Computed values

Q: What does EAM (force field) give for Ti₂Pd₃ in No. 12?
A: The volume is 16.3 Å³ per atom.
As measured, Ti2Pd3 (Cmcm) has a volume of 15.33 Å³/atom (diffraction).

Q: What does DFT-PBEsol give for InGa2PSb2 in Cm?
A: The volume is 27.5 Å³ per atom.

Q: What does r²SCAN+rVV10 give for Si₂CN₄ in No. 41?
A: The volume is 13.1 Å³ per atom.

Task: estimate the LAK result for wurtzite indium arsenide in No. 186 (-1.6% strain applied along the [0001] axis).
Answer: volume 29.7 Å³ per atom
Measurements on unstrained InAs (F-43m) find a volume of 27.79 Å³/atom (diffraction).

Q: What does DFT-PBEsol give for Pd₄Au₄Ge in No. 139?
A: The volume is 15.8 Å³ per atom.

Q: What does hybrid DFT (HSE06) give for Mg₂TiCu in No. 139?
A: The volume is 17.6 Å³ per atom.

Task: estimate the SevenNet-l3i5 (machine-learned potential) result for MoV₂N in No. 129.
Answer: volume 12.0 Å³ per atom

Task: estimate the hybrid DFT (HSE06) result for TiRuFeGe in No. 216 (+1.5% strain applied along the [001] axis).
Answer: volume 12.9 Å³ per atom

Q: What does HSEsol give for Fe₂RuCd₃ in No. 123 (remark: doubtful: the cell isn't fully relaxed)?
A: The volume is 16.3 Å³ per atom.

Task: estimate the WC result for Pd₂In₃ in No. 164.
Answer: volume 20.0 Å³ per atom

Task: estimate the DFT (r2SCAN) result for ordered Ta₅Mo₀.₅W₀.₅ in No. 12 ((001) in-plane biaxial strain of +1.5%).
Answer: volume 17.8 Å³ per atom

Task: estimate the DFT-PBEsol result for Pb4S2SeTe in P4mm.
Answer: volume 28.6 Å³ per atom